{"formula": "TiTaO4", "sg": "Cmmm, no. 65", "xc": "DFT (PBEsol)", "density [g/cm³]": 7.297, "mean distance to the nearest neighbour [Å]": 1.997, "lattice constant a [Å]": 6.618, "lattice constant b [Å]": 6.747, "lattice constant c [Å]": 2.984, "mean distance from the Ta site to its 6 nearest neighbours [Å]": 2.012}
{"formula": "ZrTi2SrO6", "sg": "P4/mmm, no. 123", "xc": "DFT (PBEsol)", "density of states within about 0.2 eV of the Fermi level [states/eV per atom]": 0.482, "shear modulus (Hill average) [GPa]": 61.50, "Young's modulus (Hill average) [GPa]": 167.1, "elastic constant C11 [GPa]": 346.1, "elastic constant C12 [GPa]": 117.1, "elastic constant C13 [GPa]": 117.3}
{"formula": "ordered W3Ga0.5Al0.5", "sg": "Pm-3, no. 200", "case": "+1.2% [110] uniaxial strain", "xc": "PET-MAD-S 1.6 (machine-learned potential)", "volume [Å³/atom]": 15.4}
{"formula": "Tl2CS", "sg": "R-3m", "case": "on the lattice of In2CS", "xc": "RPBE", "computed band gap [eV]": 0.00}
{"formula": "Sn2Au3Ni3", "sg": "Amm2, no. 38", "xc": "r2SCAN+rVV10", "remark": "doubtful: it includes the strain energy of another functional's geometry", "energy of formation [eV/atom]": 0.05}
{"formula": "copper(II) selenide (CuSe)", "sg": "F-43m, no. 216", "xc": "DFT (PBE)", "density of states within about 0.2 eV of the Fermi level [states/eV per atom]": 0.842, "mean Fermi velocity [10⁵ m/s]": 5.089}
{"formula": "ordered Ga0.5Al0.5BN2", "sg": "Cm, no. 8", "xc": "r2SCAN+D3(BJ)", "computed smallest direct gap [eV]": 4.517}
{"formula": "ordered W0.75Mo0.25S0.5Se1.5", "sg": "Pm, no. 6", "case": "+4.5% [010] uniaxial strain", "xc": "MACE-MPA-0+D3(BJ) (machine-learned potential)", "energy relative to the unstrained cell [meV/atom]": 22.38, "uniaxial stress, positive in tension [GPa]": 7.455}
{"formula": "MnTiCa2O6", "sg": "P4/mmm, no. 123", "xc": "DFT-LDA", "largest spin moment on one atom [μB]": 2.256}
{"formula": "Pd2Ni2GeSi", "sg": "P-6m2", "xc": "DFT-LDA", "density of states within about 0.2 eV of the Fermi level [states/eV per atom]": 0.563}
{"formula": "ordered Mg0.5Zn0.5Se0.25Te0.75", "sg": "Pmm2, no. 25", "xc": "DFT (PBE)", "lowest optical phonon at the zone centre (negative if imaginary) [cm⁻¹]": 48.42}
{"formula": "Bi3SbTe6", "case": "2D sheet, +1.6% in-plane biaxial strain", "xc": "r2SCAN meta-GGA", "remark": "doubtful", "hole mass (harmonic mean over directions) [m_e]": 0.599}
{"formula": "ordered ZnS0.5Te0.5", "sg": "P3m1, no. 156", "xc": "Stillinger-Weber (force field)", "volume [Å³/atom]": 24.2}
{"formula": "AlGa2N3", "sg": "I-4m2, no. 119", "xc": "HSE06@PBE", "computed band gap [eV]": 3.77, "measured": "AlGa2N3 (alloy, P63mc): band gap = 4.09 eV (film, photoluminescence peak)"}
{"formula": "Sn2ScNaO6", "sg": "C2/m, no. 12", "xc": "DFT (PBE)", "energy of formation [eV/atom]": -2.01}
{"formula": "GeSO3", "sg": "P21/m", "xc": "DFT-LDA", "remark": "doubtful: it relaxed to a cell whose proportions differ from the given one's by over 8%", "energy of formation [eV/atom]": -1.46}